DFT results

hexagonal TeZn [P6_3mc, hexagonal] / bond-order (force field) / mean atomic volume: 27 Å3/atom [experiment: volume 27.59 Å³/atom (diffraction)]
B2 ZnAu [Pm-3m] / r2SCAN / mean atomic volume: 16 Å3/atom [experiment: volume 15.48 Å³/atom (diffraction)]